First-principles data

| Compound | Symmetry | Functional | Volume [Å³ per atom] | lab value |
|---|---|---|---|---|
| Co2RhNi2Al5 | Amm2 | PET-OMat-S (machine-learned potential) | 12 | - |
| TlSbTe2 | R-3m, no. 166 | mBEEF | 34 | volume = 32.93 Å³/atom (diffraction) |
| SnHgBa | P6_3/mmc, no. 194 | GGA-PBEsol | 33 | volume = 33.17 Å³/atom (diffraction) |
| ordered SrSb1.5As0.5P | P1, no. 1 | GGA-PBEsol | 28 | - |